{"formula": "Au2BaSi", "sg": "No. 160", "xc": "HISS", "cell volume per atom [A^3/atom]": 25.3}
{"formula": "layered perovskite Nb2Sr2O7", "sg": "No. 36", "case": "-0.8% axial strain in the [001] direction", "xc": "DFT-PBEsol", "cell volume per atom [A^3/atom]": 13.7, "measured": "unstrained Nb2Sr2O7 (Cmc21): volume = 13.58 Å³/atom (diffraction)"}
{"formula": "antiperovskite SnCa3O", "case": "at p = 2 GPa", "xc": "mBEEF", "cell volume per atom [A^3/atom]": 22.3, "measured": "SnCa3O (Pm-3m) at ambient pressure: volume = 22.59 Å³/atom (diffraction)"}
{"formula": "Cu4Al2InBS8", "sg": "C2", "xc": "PET-OMAD-S (machine-learned potential)", "cell volume per atom [A^3/atom]": 17.5}
{"formula": "V2MgO4", "sg": "No. 141", "xc": "DFT-PBEsol", "cell volume per atom [A^3/atom]": 10.3, "measured": "V2MgO4 (Fd-3m): volume = 10.66 Å³/atom (diffraction)"}
{"formula": "CsSbN2", "sg": "No. 227", "case": "at p = 4 GPa", "xc": "PBEsol+D3", "cell volume per atom [A^3/atom]": 20.7}
{"formula": "Mo4W2Nb", "sg": "No. 12", "case": "at p = 8 GPa", "xc": "DFT-r2SCAN", "cell volume per atom [A^3/atom]": 15.6}
{"formula": "Au3InSb2", "sg": "Cmcm", "case": "+2% uniaxial strain along [100]", "xc": "CHGNet 0.3.0 (machine-learned potential)", "cell volume per atom [A^3/atom]": 23.9}
{"formula": "PtRh5", "sg": "No. 189", "xc": "r2SCAN-L", "cell volume per atom [A^3/atom]": 14.4}
{"formula": "Cs3H2F", "sg": "Immm", "xc": "PET-MAD-S 1.6 (machine-learned potential)", "cell volume per atom [A^3/atom]": 30.1}
{"formula": "CdNiPt4", "sg": "No. 123", "xc": "DFT (LDA)", "cell volume per atom [A^3/atom]": 14.4}
{"formula": "NiIrTi6", "sg": "No. 200", "xc": "SevenNet-l3i5 (machine-learned potential)", "cell volume per atom [A^3/atom]": 15.5}